Mo2NbC2 [R-3m] / r2SCAN / room-temperature resistivity 25.5 μΩ·cm
LiO2Cl [Cmcm], under 2 GPa pressure / rVV10 / volume per atom 12.9 Å^3/atom [expt.: LiO2Cl (P42/ncm) at ambient pressure: volume 14.35 Å³/atom (293 K, diffraction)]